First-principles data

[HSE06 hybrid DFT] WO3 in P4/nmm, tetragonal: formation energy from the elements = -2.1 eV per atom [measured: WO3 (P21/c): formation enthalpy -842.9 kJ/mol, or -2.184 eV/atom]
[HSE06 hybrid DFT] MnVO4 in Imma, orthorhombic: formation energy from the elements = -2.2 eV per atom
[r2SCAN+rVV10] SrLaTe2 in R-3m: formation energy from the elements = -1.9 eV per atom
[r2SCAN+rVV10] SnTe3 in P21/m, monoclinic: formation energy from the elements = -0.1 eV per atom
[r2SCAN meta-GGA] AgAuZn2 in Fm-3m: formation energy from the elements = -0.2 eV per atom
[r2SCAN+rVV10] In5As3Se3 in Cm, monoclinic: formation energy from the elements = -0.5 eV per atom
[r2SCAN meta-GGA] Cu2PS4 in I-42m: formation energy from the elements = -0.3 eV per atom
[r2SCAN meta-GGA] Heusler Co2ZrAl: formation energy from the elements = -0.5 eV per atom